DFT results

formula  space group  theory  result  measured
Cu2ScGaO4  P-3m1  DFT-r2SCAN  C33 448.4 GPa; C44 24.88 GPa; Poisson's ratio (Hill) 0.348; longitudinal sound speed in the polycrystalline material 6.546 km/s; transverse elastic wave velocity in the polycrystal 3.161 km/s; θD from elastic constants 463.4 K  -
Sc2O3  P-3m1  DFT-PBEsol  C33 217.2 GPa; C44 98.35 GPa  -
hcp Hf  -  DFT-PBEsol  C33 205.7 GPa; C44 51.32 GPa; Poisson's ratio (Hill) 0.292; longitudinal sound speed in the polycrystalline material 3.706 km/s; transverse elastic wave velocity in the polycrystal 2.010 km/s; θD from elastic constants 240.0 K  C33 196.9 GPa (single crystal, 300 K), C44 55.7 GPa (hcp, 298 K), Poisson's ratio 0.3 (97.0 wt% Hf, 2.8 wt% Zr), longitudinal speed of sound 3840 m/s, or 3.84 km/s (polycrystal), transverse speed of sound 2000 m/s, or 2 km/s (hcp), Debye temperature 252 K (low-temperature value)
Co2NBr  P-4m2  DFT-PBEsol  C33 200.0 GPa; C44 8.50 GPa; Poisson's ratio (Hill) 0.401; longitudinal sound speed in the polycrystalline material 4.434 km/s; transverse elastic wave velocity in the polycrystal 1.805 km/s; θD from elastic constants 254.7 K  -
MoSeTe  P-6m2  rev-vdW-DF2  C33 49.47 GPa; C44 18.73 GPa  -
4H-Si  P63/mmc  DFT-PBEsol  C33 201.9 GPa; C44 50.52 GPa; Poisson's ratio (Hill) 0.234; Vickers hardness HV from an empirical formula 9.183 GPa; longitudinal sound speed in the polycrystalline material 8.674 km/s; transverse elastic wave velocity in the polycrystal 5.114 km/s  Si (Fd-3m): Poisson's ratio 0.23 (substrate), Vickers hardness 12 GPa, longitudinal speed of sound 9 km/s (anisotropic); Si (diamond, Fd-3m): transverse speed of sound 5845 m/s (298 K)
LiWO3  R-3c  DFT-PBE  C33 244.8 GPa; C44 110.8 GPa  -
Mg2Lu  P63/mmc  WC  C33 88.00 GPa; C44 22.53 GPa; Poisson's ratio (Hill) 0.355  -
trirutile-type Li2TiF6  -  DFT-PBE  C33 92.38 GPa; C44 24.45 GPa; Poisson's ratio (Hill) 0.259; longitudinal sound speed in the polycrystalline material 5.382 km/s; transverse elastic wave velocity in the polycrystal 3.068 km/s; θD from elastic constants 453.6 K  -
YAlN2  R-3m  DFT (LDA)  C33 439.2 GPa; C44 111.9 GPa  -
Pb3Si2C  I-4m2  DFT (LDA)  C33 85.97 GPa; C44 35.23 GPa; Poisson's ratio (Hill) 0.309; longitudinal sound speed in the polycrystalline material 3.550 km/s; transverse elastic wave velocity in the polycrystal 1.867 km/s; θD from elastic constants 212.6 K  -
ScBiO4  I-4  DFT-PBEsol  C33 16.46 GPa; C44 3.03 GPa; Poisson's ratio (Hill) 0.265; longitudinal sound speed in the polycrystalline material 2.124 km/s; transverse elastic wave velocity in the polycrystal 1.200 km/s; θD from elastic constants 133.0 K  -
CsGaF4  I-4m2  DFT (LDA)  C33 38.06 GPa; C44 17.45 GPa; direction-averaged hole mass mh (harmonic mean) 4.858 mₑ  -
Mg2SSe  R3m  PBE+D3  C33 86.08 GPa; C44 14.70 GPa; Poisson's ratio (Hill) 0.354; longitudinal sound speed in the polycrystalline material 5.326 km/s; transverse elastic wave velocity in the polycrystal 2.531 km/s; θD from elastic constants 291.1 K  -
Cd2ZnSe3  P3m1  DFT-PBE  C33 86.77 GPa; C44 15.53 GPa; Poisson's ratio (Hill) 0.336; longitudinal sound speed in the polycrystalline material 3.682 km/s; transverse elastic wave velocity in the polycrystal 1.830 km/s; θD from elastic constants 202.6 K  -
rhombohedral perovskite RbGeI3  -  DFT (LDA)  C33 18.55 GPa; C44 8.81 GPa; Poisson's ratio (Hill) 0.281; longitudinal sound speed in the polycrystalline material 2.508 km/s; transverse elastic wave velocity in the polycrystal 1.385 km/s; θD from elastic constants 135.9 K  -